When Cd₂Bi [P6/mmm, #191] (in the unit cell of In₂Bi) is calculated with LDA, the mean carrier speed at the Fermi energy is 8.323 10⁵ m/s.
When Ru₄Ir₃ [P3m1, #156] is calculated with PBEsol, the average volume per atom is 13.7 Å^3/atom.
When Li₂PbWO₆ [P4/m, #83] is calculated with PBE (remark: doubtful: the gap is so narrow that the bands may be inverted), the harmonic average of the effective mass of holes over crystal directions is 1.847 m_0.
When titanium orthosilicate (TiSiO₄) [C2, #5] is calculated with HSEsol, the calculated energy gap is 5.38 eV.
We ran LDA on KMgLaTeO₆ [F4̄3m, #216] and found that its CBM effective mass is 0.38 m_0.
We ran r2SCAN on AgTlSe [Pnma, #62] and found that its crystallographic density D_x is 8.744 g cm⁻³, its average nearest-neighbor distance is 2.863 angstrom, its unit-cell edge length a is 8.418 angstrom, its lattice parameter b is 4.669 angstrom, its unit-cell parameter c is 7.562 angstrom and its average Se-site bond length (4 nearest neighbors) is 2.778 angstrom. Experiment gives it a density of 8.93 g/cm³ (TiNiSi type, X-ray diffraction) and a = 7.476, b = 4.638, c = 8.69 Å (diffraction, on the paper's own axes).
When HfO2 [Pca21] is calculated with PBEsol (remark: without LO-TO splitting), the ω_max(Γ) is 736 cm-1. When HfO2 (monoclinic, P21/c) is measured, the highest zone-centre phonon is 774 cm⁻¹ (highest Raman-active mode, Raman spectroscopy).
When manganese phosphorus trisulfide (MnPS₃) [C2/m, #12] (+2% (001) biaxial strain) is calculated with rev-vdW-DF2, the net magnetization is 0.00 μB per atom.
When KF [Fm-3m] (+1.5% uniaxial strain along [111]) is calculated with PBEsol, the strain energy per atom is 0.343 meV per atom and the tension-positive uniaxial stress is 0.553 GPa.
When Ta₃Mo [P4/mmm, #123] (-2.25% equibiaxial strain in (001), other strain components zero) is calculated with PET-OMAD-S (machine-learned potential), the minimum optical phonon frequency ω_min at the Γ point (imaginary modes negative) is 118.3 cm-1.
We ran SCAN on tantalum dioxybromide (TaO₂Br) [P4₂/mmc, #131] (external pressure of 4.5 GPa) and found that its calculated minimum direct energy gap is 0.599 eV.
When zinc-blende gallium bismuthide [F4̄3m, #216] is calculated with PBE+D3, the average volume per atom is 32.9 Å^3/atom.
When Hf2VSe3Te3 [P3m1] is calculated with PBE, the net magnetization is 0.13 μB per atom.
We ran PBEsol on a two-dimensional (2D) nanosheet of In₃GaTe₂Se₂ (in-plane uniaxial ε = +1%, ⊥ shortest lattice translation) (remark: doubtful) and found that its E_vac − E_CBM is 4.37 eV.
When KLaTi₂O₆ [P4/mmm, #123] is calculated with r2SCAN, the calculated energy gap is 2.21 eV.
We ran PBE on Ba2TiNbO6 [P4/mmm] and found that its near-Fermi-level density of states (DOS, window half-width ≈ 0.2 eV) is 0.205 states/eV per atom.
When Zr₂PdNi [P4/mmm, #123] is calculated with PBEsol, the average volume per atom is 17.0 Å^3/atom.
We ran r2SCAN on yttrium nickel borocarbide (YNi₂B₂C) [I4/mmm, #139] and found that its near-Fermi-level density of states (DOS, window half-width ≈ 0.2 eV) is 0.482 states/eV per atom.
We ran PET-MAD-S 1.6 (machine-learned potential) on TiNb₂TaSi₄ [Pmm2, #25] and found that its heat of formation is -0.36 eV/atom.
When Hf₂ZrTiO₈ [C222, #21] (+0.5% (001) biaxial strain) is calculated with PET-MAD-S 1.6+D3(BJ) (machine-learned potential), the strain energy per atom is 0.355 meV per atom and the average in-plane normal stress (+ tensile, − compressive) is 0.874 GPa.
We ran PET-OMat-S (machine-learned potential) on Al₃Ga₂Sb₃As₂ [R3m, #160] and found that its Hill-averaged shear modulus G_H is 31.21 GPa, its E_VRH is 78.04 GPa, its C11 is 96.90 GPa, its C12 is 30.99 GPa, its C13 is 26.13 GPa and its C33 is 109.0 GPa.
When titanium mononitride (TiN) [Fm3̄m, #225] (in the unit cell of HfN) is calculated with PBEsol, the C44 is 135.1 GPa, the ν_H is 0.146, the polycrystalline longitudinal sound velocity is 7.513 km s⁻¹, the polycrystalline shear wave velocity is 4.837 km s⁻¹ and the θ_D from elastic constants is 704.2 K. As measured, unstrained TiN (Fm-3m) has a Poisson's ratio of 0.22, a longitudinal speed of sound of 9.4 km/s (Brillouin scattering) and a transverse speed of sound of 5.72 km/s (Brillouin scattering). As measured, unstrained TiN (cubic, Fm-3m) has a C44 of 163 GPa. As measured, unstrained TiN (rock-salt (B1), Fm-3m) has a Debye temperature of 636 K.
When InAl₂As₃ [P3m1, #156] (in the unit cell of InAl₂Sb₃) is calculated with B3PW91, the calculated energy gap is 0.00 eV.
We ran PBEsol on Sc₃Mn₃Sn₂ [P6̄m2, #187] and found that its net magnetization is 1.05 μB per atom.
We ran PET-OMat-S (machine-learned potential) on CSi₉ [Cm, #8] and found that its heat of formation is 0.10 eV/atom.
When ordered NiGe₀.₃₇₅Si₀.₆₂₅ [Cm, #8] (-2.4% [010] uniaxial strain) is calculated with PBEsol, the d_max from Si to its first coordination shell is 2.725 angstrom and the mean transverse strain ε_trans is 1.067 %.
We ran PBE on Li2SrNb2O7 [I4/mmm] (+1.5% uniaxial strain along [001]) and found that its mean transverse strain ε_trans is -0.239 %.
We ran rev-vdW-DF2 on AlB2-type titanium diboride [P6/mmm, #191] (remark: without LO-TO splitting) and found that its ω_max(Γ) is 884 cm-1.
We ran MS2 on hexagonal chromium monotelluride (remark: not the ground state; doubtful: it includes the strain energy of another functional's geometry) and found that its heat of formation is -0.07 eV/atom.
When Mn2SeTe [P-6m2] (+0.8% biaxial strain in the (0001) plane) is calculated with r2SCAN, the highest spin moment of any atom is 4.261 μB.
We ran PBEsol on In₃AsSb₂ [I4̄m2, #119] and found that its minimum optical phonon frequency ω_min at the Γ point (imaginary modes negative) is 33.61 cm-1.
When ordered ZnS₀.₅Se₀.₅ [P3m1, #156] (-1% (0001) biaxial strain) is calculated with HSE06, the calculated minimum direct energy gap is 2.544 eV.